Simulation summary

## In4NiPd2 (space group R-3m)
MACE-MPA-0 (machine-learned potential) results
elastic modulus C44: 32.92 GPa
polycrystalline Poisson's ratio ν (Hill average): 0.395
longitudinal wave velocity of the polycrystalline aggregate: 3.324 km/s
S-wave velocity of the polycrystalline material: 1.385 km/s
θ_D from elastic constants: 168.9 K

## Zn2BaP2 (space group Fmmm)
HSEsol results
DOS near E_F (about ±0.4 eV): 0.256 states/eV per atom

## MnNb3Ta2 (space group R-3m)
WC results
DOS near E_F (about ±0.2 eV): 0.549 states/eV per atom

## Li2BaCaAs2 (space group P-3m1)
PET-OMat-S (machine-learned potential) results
ΔH_f: -1.02 eV/atom

## GeCl4 (space group I-42m)
r2SCAN+D3(BJ) results
mean atomic volume: 29.2 A^3/atom
measured: GeCl4 (P21/c): volume 29.76 Å³/atom (193 K, diffraction)

## Bi4CdZnSr4 (space group Cm), (001) biaxial strain, ε = +1.2%
PBE0 results
mean atomic volume: 35.2 A^3/atom

## Y2Ge2O7 (space group C2/m)
mBEEF results
mean atomic volume: 14.1 A^3/atom
measured: Y2Ge2O7 (P41212): volume 13.02 Å³/atom (diffraction)

## NiMg2N2 (space group C2/m), ε_biax = +3% in the (001) plane, all other strains zero
DFT-HSE06 results
remark: doubtful
computed E_gap: 1.01 eV

## Cu3IrMg4 (space group P4/mmm)
DFT-r2SCAN results
mean atomic volume: 15.0 A^3/atom

## wurtz-stannite Cu2MgSiS4, (010) biaxial strain, ε = -1.2%
DFT (LDA) results
E_strain: 2.213 meV per atom
mean in-plane stress σ_∥ (positive = tensile): -1.664 GPa

## Ga3Sc5N8 (space group Immm)
PET-OMAD-S (machine-learned potential) results
ΔH_f: -1.32 eV/atom

## IrKS2 (space group P-3m1)
optB88-vdW results
direction-averaged hole mass m_h (harmonic mean): 0.955 m_0
Voigt–Reuss–Hill shear modulus: 41.55 GPa
Young's modulus E in the Hill approximation: 105.8 GPa
elastic modulus C11: 151.0 GPa
elastic modulus C12: 57.52 GPa